Calculated properties

Crystal & Space group & Case & Theory & Remark & Result & measured \\
\hline
cubic SrTiO3 & Pm-3m & (001) in-plane biaxial strain of -1.6% & GW (G₀W₀@PBE) & - & calculated minimum direct band gap 3.588 eV & unstrained SrTiO3 (perovskite, Pm-3m): smallest direct gap = 3.75 eV (ellipsometry) \\
PtNiSi & P63/mmc & at 10 GPa & GGA-PBEsol & - & density of states at the Fermi level 0.503 states/eV per atom & - \\
BaSeS & Cc & - & LDA & - & atomic volume 29.1 Å³ per atom & - \\
lutetium zirconium phosphide (Lu3ZrP4) & Pm-3m & - & PET-OMAD-S (machine-learned potential) & - & lowest optical phonon frequency at Γ (imaginary shown as negative) 48.51 cm-1 & - \\
HfZrTi2O8 & P-4m2 & - & GGA-PBE & - & calculated band gap 2.30 eV & - \\
Fe2Co3Pt7Mn2 intermetallic & P4mm & - & SevenNet-0 (machine-learned potential) & - & formation enthalpy -0.10 eV per atom & - \\
LiAgClBr & P4/mmm & +2.4% (100) biaxial strain, out-of-plane dimension fixed & revTPSS & - & calculated band gap 1.26 eV & - \\
rutile MoO2 & P42/mnm & - & GGA-PBE & - & DOS near EF (about ±0.2 eV) 0.290 states/eV per atom; electron spin polarization in an energy window around EF 62.75 %; largest on-site spin moment 1.699 μB & - \\
yttrium gallium aluminum oxide (YGaAl2O6) & R32 & +3% (0001) biaxial strain, out-of-plane dimension fixed & GGA-PBE & - & average nearest-neighbor distance 1.987 Å; minimum distance from O to its nearest neighbors 1.919 Å; longest center-to-vertex distance in the O coordination polyhedron 2.463 Å & - \\
ZnSiN2 & P-6m2 & P = 1.5 GPa & PBE+rVV10L & - & DOS near EF (about ±0.2 eV) 0.268 states/eV per atom; average Fermi velocity 5.106 10⁵ m/s & - \\
In4Al2P3As3 & Cm & - & GGA-PBEsol & - & formation enthalpy -0.29 eV per atom & - \\
GaSbSe3 & Pnma & - & PBEsol+D3(BJ)-ATM & doubtful: it includes the strain energy of another functional's geometry & formation enthalpy -0.32 eV per atom & - \\
lead bismuth telluride (PbBi2Te4) & I-4m2 & - & SevenNet-0 (machine-learned potential) & - & formation enthalpy -0.22 eV per atom & PbBi2Te4 (R-3m): formation enthalpy = -168.5 kJ/mol (298 K) \\
RbCuMnS2 & I-4m2 & -1.5% biaxial strain in the (001) plane & CHGNet 0.3.0 (machine-learned potential) & - & strain energy 0.815 meV atom⁻¹; mean biaxial stress (tension positive) -0.408 GPa & - \\
Ga2InBi3 intermetallic & P-3m1 & - & PET-OMat-S (machine-learned potential) & - & K0 41 GPa & - \\
titanium tin sulfide (TiSnS4) & P2/m & at the lattice parameters of ZrSnS4 & PBE+D3(BJ) & - & lowest optical phonon frequency at Γ (imaginary shown as negative) -102.3 cm-1 & - \\
GaN & P63/mmc & - & GGA-PBEsol & - & calculated density 7.212 g/cm³; average nearest-neighbor distance 2.129 Å; unit-cell parameter a 2.971 Å; lattice constant c 5.044 Å; shortest interatomic distance involving Ga 2.129 Å & GaN (P63mc): density = 6.15 g/cm³ (298 K) \\
w-BN & - & - & PET-MAD-S 1.6 (machine-learned potential) & doubtful: it includes the strain energy of another functional's geometry & ΔE relative to P63/mmc 65.49 meV atom⁻¹ & - \\
rhombohedral LaFeO3 & R-3c & - & GGA-PBE & doubtful & me* 1.78 m_0 & - \\
wurtzite ZnO & P63mc & +1.6% uniaxial strain along [1-100], other dimensions held & PBE+U & - & strain energy 1.407 meV atom⁻¹; tension-positive uniaxial stress 3.135 GPa & - \\
tungsten sulfide (WS2) & - & 2D slab, isotropic in-plane strain of +1.6% & Stillinger-Weber (force field) & without LO-TO splitting & highest Γ-point phonon frequency 487 cm-1 & - \\
Hg2AuBi & F-43m & at 3 GPa & GGA-PBE & - & DOS near EF (about ±0.2 eV) 0.506 states/eV per atom; average Fermi velocity 8.002 10⁵ m/s & - \\
TiNbRu2 intermetallic & P4/mmm & - & GGA-PBEsol & without LO-TO splitting & highest Γ-point phonon frequency 297 cm-1 & - \\
GeSb2SeTe3 & - & sheet, -1% uniaxial strain along a shortest lattice vector & GGA-PBE & - & me* 0.11 m_0 & - \\
InGaSb2 & P3m1 & - & PET-OMat-S+D3(BJ) (machine-learned potential) & without LO-TO splitting & highest Γ-point phonon frequency 207 cm-1 & - \\
SnO2 & - & sheet & HSEsol & - & E_vac − E_CBM 5.41 eV & - \\
SnGeTe2 & Cm & +2.4% shear strain between [001] and [010] & GW (G₀W₀@PBE) & - & calculated band gap 0.16 eV & - \\
alpha2-Ti3Al & - & under uniaxial strain of -0.5% in the [0001] direction & EAM (force field) & - & strain energy 0.253 meV atom⁻¹; tension-positive uniaxial stress -0.950 GPa & - \\
CrAs & Pnma & -2.4% biaxial strain in the (100) plane & GGA-PBE & - & longest center-to-vertex distance in the As coordination polyhedron 2.550 Å & - \\
nickel bromide (NiBr2) & R-3m & - & PBE+D3(BJ) & - & atomic volume 23.1 Å³ per atom & volume = 24.21 Å³/atom (diffraction) \\
Cd2AsI & P3m1 & - & r2SCAN+rVV10 & - & K0 29 GPa & - \\
phenacite-type Ge3N4 & - & (0001) in-plane biaxial strain of +2% & r2SCAN+D3(BJ) & - & atomic volume 12.6 Å³ per atom & - \\